{"compound": "digallium pentatelluride", "space_group": "#12", "method": "HSE06 with spin-orbit coupling", "calculated electronic band gap [eV]": 0.8, "experiment": "Ga2Te5 (I4/m): smallest direct gap 1.36 eV (film, optical absorption corrected for scattering)"}
{"compound": "Pt5Ag7", "space_group": "#6", "method": "r2SCAN+D4", "calculated electronic band gap [eV]": 0.0}